First-principles data

VWMoSe6 (P3m1); DFT-HSE06; maximum site-projected spin moment 1.279 μ_B
Rb2NiF5 (P4/mmm), AFM, alternating (110) planes; DFT-HSE06; maximum site-projected spin moment 0.930 μ_B
Ag2MnSiS4 (I-42m), spin spiral with a rotation angle of 120°; DFT-r2SCAN; maximum site-projected spin moment 4.232 μ_B; relative total energy (ferromagnetic start = 0) -4.502 meV per Mn atom
SrMnSn2O7 (Ama2); DFT-r2SCAN; maximum site-projected spin moment 2.950 μ_B
IrSi4O10 (P4/ncc); r2SCAN+D3(BJ) (remark: doubtful: two programs disagree under rVV10); maximum site-projected spin moment 1.465 μ_B
MnS2 (R-3m), lattice fixed to that of TiS2; DFT-r2SCAN; maximum site-projected spin moment 3.180 μ_B; vs observed: unstrained MnS2 (Pa-3): ordered moment 5 μB (for Mn, 4.2 K)
Mn3Cu3Se8 (R-3m), 120° magnetically ordered state; WC; maximum site-projected spin moment 3.005 μ_B; relative total energy (ferromagnetic start = 0) 37.87 meV per Mn atom
C14H26NiO6 (P-1); vdW-DF2; maximum site-projected spin moment 1.579 μ_B
TiMoTaO6 (P-31c), ε_[11-20] = +1.5%, uniaxial; DFT-r2SCAN; maximum site-projected spin moment 2.417 μ_B; energy relative to the unstrained structure 2.102 meV per atom; applied uniaxial stress (σ > 0 for tension) 4.170 GPa
U3O8 (Cmmm); DFT-HSE06; maximum site-projected spin moment 0.844 μ_B
V4Cd5O12 (C2/c); mBEEF; maximum site-projected spin moment 1.894 μ_B
CsNiF3 (Pm-3m); DFT-HSE06 (remark: not the ground state); maximum site-projected spin moment 1.838 μ_B; vs observed: CsNiF3 (P63/mmc): ordered moment 2.26 μB (for Ni, neutron diffraction)
MgMnW2O8 (P2), up-up-down spin configuration; B1WC; maximum site-projected spin moment 4.447 μ_B; relative total energy (ferromagnetic start = 0) -6.567 meV per Mn atom
ilmenite NiTiO3 (R-3); LDA+U; maximum site-projected spin moment 1.655 μ_B; vs observed: ordered moment 2.2 μB (trigonal, for Ni, 4.2 K)
TaTiVHfS8 (P2/m); HSE06+D3(BJ); maximum site-projected spin moment 1.815 μ_B
α-O (C2/m), -4.5% biaxial strain in the (100) plane; r2SCAN0; maximum site-projected spin moment 0.851 μ_B